DFT results

Formula & Symmetry & Method & Remark & V/N [Å3/atom] & lab value \\
\hline
Hf5Pd & P2/m & SevenNet-0 (machine-learned potential) & doubtful: it relaxed to a cell whose proportions differ from the given one's by over 8% & 21 & - \\
Sc$_{5}$PBi$_{2}$As$_{2}$ & Imm2 & PET-OMat-S (machine-learned potential) & - & 23 & - \\
La$_{5}$P$_{4}$As & Immm & r²SCAN & - & 28 & - \\
CsLiTiF6 & P312 & PET-MAD-S 1.6 (machine-learned potential) & - & 17 & CsLiTiF6 (Pbcn): volume = 15.73 Å³/atom (295 K, diffraction) \\
BaIr & Pnma & PBEsol & - & 29 & - \\
MgZn$_{2}$O$_{3}$ & P-3m1 & r²SCAN & - & 10 & - \\
CrAl3 & P63/mmc & PBEsol & - & 14 & - \\
BaIrGe & P4/nmm & MACE-MPA-0 (machine-learned potential) & - & 30 & - \\
BaIrGa$_{2}$ & P6$_{3}$/mmc & SevenNet-l3i5 (machine-learned potential) & - & 24 & - \\
Cu3NiTe3Se & R3m & MACE-MPA-0 (machine-learned potential) & - & 24 & - \\
Mo$_{6}$CuPt & Pm-3 & GAM & - & 15 & - \\
K$_{4}$Li$_{2}$AlGaP$_{4}$ & I222 & PBEsol & - & 23 & - \\